PET-OMAD-S (machine-learned potential) gives antifluorite Na2S (Fm-3m, #225) an average volume per atom of 23.0 Å^3/atom. When it is measured, the volume is 23.39 Å³/atom (diffraction).